First-principles data

NiCo2RuSi8 (R3m) (-1.5% uniaxial strain along [11-20]) was studied in DFT-r2SCAN, where its lattice constant a equals 3.787 Å, its lattice constant c equals 38.45 Å, its density equals 5.305 g/cm³, its mean distance to the nearest neighbour equals 2.291 Å, its shortest distance from Si to its first shell of neighbours equals 2.231 Å and its longest distance from Si to its first shell of neighbours equals 2.771 Å.

Within DFT-r2SCAN, FeCsS2 (Immm) (+1.5% uniaxial strain along [010]) is found to have a lattice constant a of 5.459 Å, a lattice constant b of 7.307 Å, a lattice constant c of 12.01 Å, a density of 3.505 g/cm³, a mean distance to the nearest neighbour of 2.549 Å and a shortest distance from S to its first shell of neighbours of 2.229 Å. When FeCsS2 (Immm) is measured, a = 5.42, b = 7.13, c = 11.92 Å (diffraction, on the paper's own axes). When unstrained FeCsS2 (Immm) is measured, the density is 3.64 g/cm³ (X-ray density, X-ray diffraction).

Within rev-vdW-DF2, GeBi2Sb2Te7 (P-3m1) (+1% biaxial strain in the (0001) plane) is found to have a lattice constant a of 4.391 Å, a lattice constant c of 23.50 Å, a density of 6.888 g/cm³, a mean distance to the nearest neighbour of 3.070 Å, a shortest distance from Sb to its first shell of neighbours of 3.042 Å and a longest distance from Sb to its first shell of neighbours of 3.210 Å.

Within DFT-PBEsol, KLaO2 (P63/mmc) (at 1.5 GPa) is found to have a lattice constant a of 3.718 Å, a lattice constant c of 14.21 Å, a density of 4.098 g/cm³, a mean distance to the nearest neighbour of 2.424 Å, a shortest distance from La to its first shell of neighbours of 2.426 Å and a longest distance from La to its first shell of neighbours of 2.426 Å. In the lab, KLaO2 (α-NaFeO2 type, R-3m) at ambient pressure shows a density of 4.72 g/cm³ (X-ray density).

Within PBE+U, Co3YB4O12 (R32) is found to have a lattice constant a of 9.345 Å and a lattice constant c of 7.319 Å.

Within rVV10, nickel hexathiohypodiphosphate (C2/m) (-0.75% biaxial strain in the (001) plane) is found to have a lattice constant a of 5.829 Å, a lattice constant b of 10.10 Å, a lattice constant c of 6.639 Å, a density of 3.301 g/cm³, a mean distance to the nearest neighbour of 2.138 Å and a shortest distance from Ni to its first shell of neighbours of 2.456 Å. In experiments on NiPS3 (C2/m), a = 5.808, b = 10.095, c = 6.63 Å (powder X-ray diffraction, on the paper's own axes).

Within DFT-PBEsol, MgGeSi2N4 (I-4) (at 16 GPa) is found to have a lattice constant a of 4.898 Å, a lattice constant c of 6.815 Å, a density of 4.248 g/cm³, a mean distance to the nearest neighbour of 1.833 Å, a shortest distance from Mg to its first shell of neighbours of 2.113 Å and a longest distance from Mg to its first shell of neighbours of 2.113 Å.

Within DFT-PBEsol, Sn2GePb5 (Pmm2) (+2% biaxial strain in the (001) plane) is found to have a lattice constant a of 4.743 Å, a lattice constant b of 9.602 Å, a lattice constant c of 6.535 Å, a density of 7.510 g/cm³, a mean distance to the nearest neighbour of 2.833 Å and a shortest distance from Sn to its first shell of neighbours of 2.748 Å.

zinc chromite (I41/amd) (+0.75% biaxial strain in the (001) plane) was studied in DFT-PBEsol, where its lattice constant a equals 5.939 Å, its lattice constant c equals 8.077 Å, its density equals 5.441 g/cm³, its mean distance to the nearest neighbour equals 1.967 Å, its shortest distance from Cr to its first shell of neighbours equals 1.982 Å and its longest distance from Cr to its first shell of neighbours equals 1.985 Å. When unstrained ZnCr2O4 (Fd-3m) is measured, the density is 5.29 g/cm³ (298 K). When unstrained ZnCr2O4 (I41/amd) is measured, a = 5.889, c = 8.317 Å (6.9 K, synchrotron X-ray powder diffraction).

ordered MgS0.5Se0.5 (P-4m2) was studied in DFT-r2SCAN, where its lattice constant a equals 4.100 Å, its lattice constant c equals 5.787 Å, its density equals 2.725 g/cm³ and its mean distance to the nearest neighbour equals 2.488 Å.

Within DFT-PBEsol, ZrCuPb2 (P4/nmm) is found to have a lattice constant a of 4.313 Å, a lattice constant c of 9.095 Å, a density of 11.17 g/cm³ and a mean distance to the nearest neighbour of 2.865 Å.

Within DFT-PBEsol, Ni3PtCo3Fe (P-4m2) (+0.8% uniaxial strain along [001]) is found to have a lattice constant a of 3.563 Å, a lattice constant c of 7.030 Å, a density of 11.24 g/cm³, a mean distance to the nearest neighbour of 2.475 Å, a shortest distance from Pt to its first shell of neighbours of 2.519 Å and a longest distance from Pt to its first shell of neighbours of 2.546 Å.

Within DFT (LDA), Ti4LuCa2LiO12 (I4/mmm) (at 4 GPa) is found to have a lattice constant a of 5.339 Å, a lattice constant c of 15.06 Å, a density of 4.994 g/cm³, a mean distance to the nearest neighbour of 2.024 Å and a mean distance from the Lu site to its 12 nearest neighbours of 2.615 Å.

Within DFT-PBE, PbGeO4 (Cmmm) is found to have a lattice constant a of 6.707 Å, a lattice constant b of 6.851 Å, a lattice constant c of 3.178 Å, a density of 7.821 g/cm³ and a mean distance to the nearest neighbour of 1.972 Å.

W2CrBa4O12 (R-3m) was studied in PBE+U, where its lattice constant a equals 5.740 Å and its lattice constant c equals 28.19 Å.

Within DFT (LDA), BiAg2PO6 (R3) (+2.4% uniaxial strain along [0001]) is found to have a lattice constant a of 5.217 Å, a lattice constant c of 15.46 Å, a density of 7.542 g/cm³, a mean distance to the nearest neighbour of 1.869 Å, a shortest distance from Ag to its first shell of neighbours of 2.240 Å and a longest distance from Ag to its first shell of neighbours of 2.442 Å.

Within DFT-PBE, NiCu (I41/amd) (+0.75% biaxial strain in the (001) plane) is found to have a lattice constant a of 3.602 Å, a lattice constant c of 6.998 Å, a density of 8.944 g/cm³, a mean distance to the nearest neighbour of 2.511 Å, a shortest distance from Ni to its first shell of neighbours of 2.511 Å and a longest distance from Ni to its first shell of neighbours of 2.547 Å.

Within PBE+U, Mn2BaLiF11 (I4/mcm) is found to have a lattice constant a of 9.176 Å and a lattice constant c of 10.56 Å.

Within DFT-PBEsol, CuSbF4 (Cmmm) (at 12 GPa) is found to have a lattice constant a of 6.300 Å, a lattice constant b of 6.580 Å, a lattice constant c of 3.732 Å, a density of 5.609 g/cm³ and a mean distance to the nearest neighbour of 2.003 Å.

Ga2InBN4 (Cm) (at 5 GPa) was studied in DFT-PBEsol, where its lattice constant a equals 11.37 Å, its lattice constant b equals 3.071 Å, its lattice constant c equals 5.371 Å, its density equals 6.325 g/cm³ and its mean distance to the nearest neighbour equals 1.762 Å.

Tl2CrV3O8 (C2/m) was studied in PBE+U, where its lattice constant a equals 11.06 Å, its lattice constant b equals 6.409 Å, its lattice constant c equals 6.406 Å and its β of the conventional cell equals 125.2 °.

Within DFT-PBE, TiHfSr2O6 (Amm2) (+1.5% biaxial strain in the (100) plane) is found to have a lattice constant a of 7.928 Å, a lattice constant b of 5.863 Å, a lattice constant c of 5.932 Å, a density of 5.994 g/cm³, a mean distance to the nearest neighbour of 2.073 Å and a shortest distance from Sr to its first shell of neighbours of 2.610 Å.

Within DFT-PBEsol, In5GaN6 (P3m1) (-2.4% uniaxial strain along [0001]) is found to have a lattice constant a of 3.504 Å, a lattice constant c of 16.55 Å, a density of 6.868 g/cm³, a mean distance to the nearest neighbour of 2.094 Å, a shortest distance from N to its first shell of neighbours of 1.919 Å and a longest distance from N to its first shell of neighbours of 2.165 Å.

Within PBE+D3(BJ), sulphotsumoite (Bi3Te2S) is found to have a lattice constant a of 4.320 Å, a lattice constant c of 23.20 Å, a density of 8.098 g/cm³, a mean distance to the nearest neighbour of 2.993 Å, a shortest distance from Bi to its first shell of neighbours of 2.782 Å and a longest distance from Bi to its first shell of neighbours of 3.215 Å. Experimentally, it has a = 4.316, c = 23.43 Å (X-ray diffraction) and a density of 8.13 g/cm³ (sulphotsumoite, calculated from cell, X-ray).

Within DFT-PBEsol, ordered In0.4Ga0.6P (R3m) (at 6 GPa) is found to have a lattice constant a of 3.874 Å, a lattice constant c of 47.83 Å, a density of 4.759 g/cm³, a mean distance to the nearest neighbour of 2.350 Å, a shortest distance from In to its first shell of neighbours of 2.436 Å and a longest distance from In to its first shell of neighbours of 2.481 Å.

molybdenum diphosphide (C2/m) was studied in DFT-PBE, where its lattice constant a equals 8.518 Å, its lattice constant b equals 3.167 Å, its lattice constant c equals 7.515 Å, its density equals 5.927 g/cm³, its mean distance to the nearest neighbour equals 2.402 Å and its β of the conventional cell equals 119.2 °. In experiments on MoP2 (C2/m), c = 7.472 Å (X-ray diffraction, on the paper's own axes).

Cr6GdGe6 (P6/mmm) was studied in PBE+U, where its lattice constant a equals 5.123 Å and its lattice constant c equals 8.326 Å. Experimentally, it has a = 5.18, c = 8.29 Å (polycrystal, powder X-ray diffraction).

zinc metagermanate (C2/c) was studied in DFT-PBE, where its lattice constant a equals 10.22 Å, its lattice constant b equals 9.532 Å, its lattice constant c equals 5.490 Å, its density equals 4.933 g/cm³, its mean distance to the nearest neighbour equals 1.823 Å and its β of the conventional cell equals 110.5 °.

Within DFT-PBEsol, ordered Ta0.5Nb0.5N (Imm2) (-2% biaxial strain in the (100) plane) is found to have a lattice constant a of 2.968 Å, a lattice constant b of 5.616 Å, a lattice constant c of 4.973 Å, a density of 12.10 g/cm³, a mean distance to the nearest neighbour of 2.180 Å and a shortest distance from N to its first shell of neighbours of 2.180 Å.

Within DFT-PBE, NiFe2VP2 (Pmc21) is found to have a lattice constant a of 3.404 Å, a lattice constant b of 6.965 Å and a lattice constant c of 5.997 Å.

Within DFT-PBE, MgGeSi2P4 (I-4) is found to have a lattice constant a of 5.902 Å, a lattice constant c of 9.657 Å, a density of 2.735 g/cm³ and a mean distance to the nearest neighbour of 2.343 Å.

Within DFT-PBE, Ni2Pt3Ti3 (Ibam) is found to have a lattice constant a of 5.391 Å, a lattice constant b of 10.78 Å and a lattice constant c of 8.000 Å.